formula; space group; system; observed; method; remark; result
Hg4S3Se; P3m1; using the Cd4S3Se cell parameters; -; r²SCAN; -; "elastic constant C44 10.45 GPa; Poisson's ratio (Hill average) 0.406; longitudinal speed of sound in a polycrystal 3.210 km/s; transverse speed of sound in a polycrystal 1.279 km/s; elastic Debye temperature 145.2 K"
Li2InSb; P4/mmm; -; -; PET-OMat-S (machine-learned potential); -; "elastic constant C44 21.96 GPa; Poisson's ratio (Hill average) 0.285; longitudinal speed of sound in a polycrystal 3.470 km/s; transverse speed of sound in a polycrystal 1.902 km/s; elastic Debye temperature 230.6 K"
Ga6PAs5; P3m1; -; -; PET-OMat-S (machine-learned potential); -; "elastic constant C44 35.31 GPa; Poisson's ratio (Hill average) 0.237; Vickers hardness (empirical estimate) 5.986 GPa; longitudinal speed of sound in a polycrystal 4.848 km/s; transverse speed of sound in a polycrystal 2.847 km/s; elastic Debye temperature 328.9 K"
ScCu; Pm-3m; using the ScAg cell parameters; -; GGA-PBE; -; "elastic constant C44 29.46 GPa; Poisson's ratio (Hill average) 0.222; longitudinal speed of sound in a polycrystal 4.236 km/s; transverse speed of sound in a polycrystal 2.533 km/s; elastic Debye temperature 305.9 K"
Re5As4; I4/m; -; -; PET-OMAD-S (machine-learned potential); -; elastic constant C44 59.02 GPa
Zn2Ge2N3Cl3; R3; -; -; PET-OMAD-S (machine-learned potential); -; "elastic constant C44 7.22 GPa; Poisson's ratio (Hill average) 0.350"
ZrZn3; Pm-3m; -; -; LDA; -; "elastic constant C44 82.52 GPa; Poisson's ratio (Hill average) 0.301; longitudinal speed of sound in a polycrystal 5.040 km/s; transverse speed of sound in a polycrystal 2.688 km/s; elastic Debye temperature 358.2 K"
CSi5; P3m1; -; -; PET-OMat-S (machine-learned potential); -; "elastic constant C44 58.74 GPa; Poisson's ratio (Hill average) 0.244; Vickers hardness (empirical estimate) 9.232 GPa; longitudinal speed of sound in a polycrystal 8.489 km/s; transverse speed of sound in a polycrystal 4.942 km/s; elastic Debye temperature 636.7 K"
MgZnSe2; R-3m; -; -; LDA; doubtful: the cell is unstable against strain in DFT; "elastic constant C44 36.73 GPa; Poisson's ratio (Hill average) 0.305; longitudinal speed of sound in a polycrystal 4.768 km/s; transverse speed of sound in a polycrystal 2.527 km/s; elastic Debye temperature 314.7 K"
FeCoNiPt; P4/mmm; -; -; MACE-MPA-0 (machine-learned potential); -; "elastic constant C44 128.3 GPa; Poisson's ratio (Hill average) 0.291; longitudinal speed of sound in a polycrystal 5.366 km/s; transverse speed of sound in a polycrystal 2.911 km/s; elastic Debye temperature 414.9 K"
Ga4TeSe2S; P3m1; -; -; PET-MAD-S 1.6+D3(BJ) (machine-learned potential); -; elastic constant C44 9.89 GPa
3C-elemental silver; -; -; C44 46.1 GPa (fcc, 298 K), Poisson's ratio 0.37 (polycrystal, 295 K), longitudinal speed of sound 3.6 km/s (isotropic), transverse speed of sound 1.6 km/s (isotropic), Debye temperature 215 K (representative value); optB88-vdW; -; "elastic constant C44 40.24 GPa; Poisson's ratio (Hill average) 0.368; longitudinal speed of sound in a polycrystal 3.553 km/s; transverse speed of sound in a polycrystal 1.622 km/s; elastic Debye temperature 207.7 K"
chalcopyrite copper gallium ditelluride; -; -; longitudinal speed of sound 3.817 km/s, transverse speed of sound 2.12 km/s (by ultrasonic pulses), Debye temperature 226 K (chalcopyrite, calorimetric, 0 K value, low-temperature specific heat); PET-OMAD-S (machine-learned potential); -; "elastic constant C44 30.81 GPa; Poisson's ratio (Hill average) 0.315; longitudinal speed of sound in a polycrystal 3.724 km/s; transverse speed of sound in a polycrystal 1.935 km/s; elastic Debye temperature 215.1 K"
Lu5Sn3; P6_3/mcm; -; -; PET-OMat-S (machine-learned potential); -; "elastic constant C44 45.60 GPa; Poisson's ratio (Hill average) 0.222; longitudinal speed of sound in a polycrystal 3.739 km/s; transverse speed of sound in a polycrystal 2.235 km/s; elastic Debye temperature 246.9 K"
In3Ga2AlSb6; P3m1; -; -; PET-MAD-S 1.6 (machine-learned potential); -; elastic constant C44 20.91 GPa
BaSrTiSnO6; I-4; -; -; SevenNet-l3i5 (machine-learned potential); -; "elastic constant C44 75.13 GPa; Poisson's ratio (Hill average) 0.274; longitudinal speed of sound in a polycrystal 6.557 km/s; transverse speed of sound in a polycrystal 3.659 km/s; elastic Debye temperature 509.7 K"
In2SbP; P-4m2; -; -; SevenNet-l3i5 (machine-learned potential); -; "elastic constant C44 24.12 GPa; Poisson's ratio (Hill average) 0.302; Vickers hardness (empirical estimate) 3.056 GPa; longitudinal speed of sound in a polycrystal 3.754 km/s; transverse speed of sound in a polycrystal 2.000 km/s; elastic Debye temperature 210.9 K"
Sc2InAl2N5; I4/mmm; -; -; MACE-MPA-0+D3(BJ) (machine-learned potential); -; "elastic constant C44 141.4 GPa; Poisson's ratio (Hill average) 0.233; longitudinal speed of sound in a polycrystal 8.789 km/s; transverse speed of sound in a polycrystal 5.186 km/s; elastic Debye temperature 779.6 K"
Sn3As4; P6_3/m; -; -; PET-OMat-S (machine-learned potential); -; elastic constant C44 8.64 GPa
FeCo2Cu; P4/mmm; -; -; PET-OMat-S (machine-learned potential); -; "elastic constant C44 127.6 GPa; Poisson's ratio (Hill average) 0.308; longitudinal speed of sound in a polycrystal 5.626 km/s; transverse speed of sound in a polycrystal 2.965 km/s; elastic Debye temperature 439.9 K"
bcc wolfram; -; -; C44 152 GPa (single crystal, 298 K), Poisson's ratio 0.28 (bulk), longitudinal speed of sound 5410 m/s, transverse speed of sound 2887 m/s (293 K), Debye temperature 400 K (calorimetric, low-temperature limit); WC; -; "elastic constant C44 148.6 GPa; Poisson's ratio (Hill average) 0.295; longitudinal speed of sound in a polycrystal 5.234 km/s; transverse speed of sound in a polycrystal 2.824 km/s; elastic Debye temperature 374.1 K"
ZnHgSeTe; P3m1; -; -; r²SCAN; doubtful; "elastic constant C44 15.49 GPa; Poisson's ratio (Hill average) 0.349; longitudinal speed of sound in a polycrystal 3.181 km/s; transverse speed of sound in a polycrystal 1.533 km/s; elastic Debye temperature 167.1 K"
In3As2P; P3m1; -; -; GFN1-xTB (tight binding); -; "elastic constant C44 13.93 GPa; Poisson's ratio (Hill average) 0.369; Vickers hardness (empirical estimate) 2.500 GPa; longitudinal speed of sound in a polycrystal 3.880 km/s; transverse speed of sound in a polycrystal 1.770 km/s; elastic Debye temperature 196.8 K"
La2FeAlO6; P4/mmm; -; -; SevenNet-0 (machine-learned potential); -; elastic constant C44 90.50 GPa